compound; space group; system; theory; remark; result; experimental value
Mn2NiO3; P-3m1; -; rigid-ion Morse (force field); -; atomic volume 10.3 Å³ per atom; -
ordered BiSbS₁.₅Te₁.₅; R3m; -; SevenNet-0+D3(BJ) (machine-learned potential); -; incompressibility 44 GPa; -
CdBaSbF; P4/nmm; -; PBE; -; electron band mass 0.18 m_0; -
indium(I) bromide (InBr); -; nanosheet; r2SCAN; -; "harmonic mean of the directional hole effective masses 0.730 m_0; average in-plane Young's modulus Y_2D 11.08 N/m"; -
ordered Bi₂Se₀.₇₅Te₀.₂₅; P3m1; -; PET-MAD-S 1.6 (machine-learned potential); doubtful: it includes the strain energy of another functional's geometry; ΔE_f -0.19 eV per atom; -
Zn₂PBr; -; nanosheet; revPBE+SOC; doubtful; EA 3.73 eV; -
PtNbS₄; P2/m; -; GFN1-xTB (tight binding); doubtful: it relaxed to a cell whose proportions differ from the given one's by over 8%; mean density of states in a window of roughly ±0.2 eV centred on E_F 0.898 states/eV per atom; -
indium monoselenide (InSe); -; nanosheet; HSE06@PBE; -; theoretical band gap 2.41 eV; -
tin(IV) bromide (SnBr₄); P2₁/c; -; rev-vdW-DF2; doubtful; harmonic mean of the directional hole effective masses 1.257 m_0; -
ordered Zr₀.₇₅Ti₀.₂₅S₁.₂₅Se₀.₇₅; P3m1; -; PET-OMAD-S (machine-learned potential); doubtful: it includes the strain energy of another functional's geometry; ΔE_f -1.41 eV per atom; -
Co₄Pr₂Ba₂O₁₁; I4/mmm; -; PBE+U; -; atomic volume 12.8 Å³ per atom; -
ordered Ga₀.₅Al₀.₅P₀.₅Sb₀.₅; P3m1; +2% equibiaxial strain in (0001); PBE+D3(BJ); -; atomic volume 25.3 Å³ per atom; -
Sn₂ZrS₆; C2/m; -0.75% equibiaxial strain in (001); rev-vdW-DF2; -; "harmonic mean of the directional hole effective masses 0.992 m_0; strain energy E_s 1.255 meV/atom; average of the two in-plane principal stresses (tension taken as positive) -1.061 GPa"; -
CsCl-type TmCd; Pm-3m; -; LDA; -; ΔE_f -0.40 eV per atom; -
α-rhodium(III) oxide; -; -0.8% equibiaxial strain in (0001); PBE; -; atomic volume 10.8 Å³ per atom; -
Ge₂BiSbTe₅; P1; P1-type order, 56% pairs of dissimilar atoms; PBEsol; -; atomic volume 30.8 Å³ per atom; -
Bi2ScAlO6; P-6m2; -; RPBE; -; electron band mass 0.31 m_0; -
MoSi2-type Au2Al; I4/mmm; -; PBEsol; -; atomic volume 16.1 Å³ per atom; -
TaSi₄C₅; Cm; -; rev-vdW-DF2; doubtful: it includes the strain energy of another functional's geometry; ΔE_f -0.12 eV per atom; -
ordered Al₀.₇₅In₀.₂₅P; P-43m; -0.5% equibiaxial strain in (001); PBE+D3; -; theoretical lowest direct bandgap 1.775 eV; -
In2SeS; Pmn21; -; GW (G0W0 from PBEsol); -; theoretical band gap 1.14 eV; -
LaAsTe3; P21/m; -; PBE; -; atomic volume 31.2 Å³ per atom; -
ordered Cd₀.₅Hg₀.₅Cl₂; C2/m; -; PBE+D3(BJ); -; average Hg-site bond length (6 nearest neighbors) 2.700 Å; -
C15 V₂Hf; Fd-3m; -; PBEsol; -; "unit cell dimension a 7.236 Å; ρ 9.830 g cm⁻³; average distance from each atom to its closest neighbor 2.706 Å"; a = 7.398 Å (diffraction), density = 9.3 g/cm³ (Laves C15)